{"compound": "Pt3ZrO", "space_group": "Pm-3m", "system": "on the lattice of Ti3ZrO", "method": "r2SCAN", "modulus of rigidity (Hill average) [GPa]": 34.10, "Hill Young's modulus EH [GPa]": 97.38, "stiffness matrix element C11 [GPa]": 389.2, "stiffness matrix element C12 [GPa]": 143.4, "stiffness matrix element C44 [GPa]": 8.69, "νH": 0.428}
{"compound": "monoclinic TiAlMo12", "space_group": "P2/m", "system": "at 12 GPa", "method": "EAM (force field)", "V/N [Å^3/atom]": 15.1}
{"compound": "GeTe3", "space_group": "P4/mmm", "method": "PBEsol", "formation energy [eV/atom]": 0.02}
{"compound": "Cd3ZnS4", "space_group": "R-3m", "method": "HSE06", "calculated minimum vertical band gap [eV]": 1.144, "median of the energy distribution of optical transitions [eV]": 5.623}
{"compound": "orthorhombic NiGe3S4", "space_group": "Pmmm", "method": "PBEsol", "formation energy [eV/atom]": -0.22}
{"compound": "tetragonal BaMgNi5P2", "space_group": "P4/mmm", "system": "uniaxial strain ε = -0.5% along [110]", "method": "r2SCAN", "cell length a [Å]": 3.958, "unit-cell parameter c [Å]": 8.890, "ρ [g/cm³]": 6.164, "mean distance to the closest neighbouring atom [Å]": 2.378, "minimum first-shell coordination distance d_min of Ba [Å]": 3.412, "longest Ba bond length in the first coordination shell [Å]": 3.460}
{"compound": "monoclinic Hf2CoGe", "space_group": "P21/m", "method": "HSE06", "V/N [Å^3/atom]": 17.3}
{"compound": "monoclinic Cr2Pd3Pt5", "space_group": "Pm", "system": "ferromagnetic order", "method": "r2SCAN+rVV10", "formation energy [eV/atom]": -0.18}
{"compound": "Li2BaAsP", "space_group": "I4mm", "method": "SCAN", "formation energy [eV/atom]": -0.98}
{"compound": "triclinic ordered ZnSiP0.5SbAs0.5", "space_group": "P1", "system": "P1-ordered, unlike-pair fraction 50%", "method": "r2SCAN", "formation energy [eV/atom]": -0.12}
{"compound": "rhombohedral Ag2Zn3In3", "space_group": "R32", "system": "with the lattice vectors of Ag2Zn3Al3", "method": "r2SCAN", "mean distance to the closest neighbouring atom [Å]": 2.563, "mean distance d_avg of the 14 nearest atoms from the In site [Å]": 2.925}
{"compound": "orthorhombic Bi2S3", "space_group": "Pccn", "method": "PBEsol", "V/N [Å^3/atom]": 27.2, "expt.": "Bi2S3 (Pnma): volume 25.35 Å³/atom (diffraction)"}